Nd2Zn15Ge2 (R-3m): theory against experiment

Volume
- calculated, r2SCAN: 16.33 Å³/atom
- calculated, PBEsol: 16 Å³/atom
- lab: 16.53 Å³/atom (diffraction)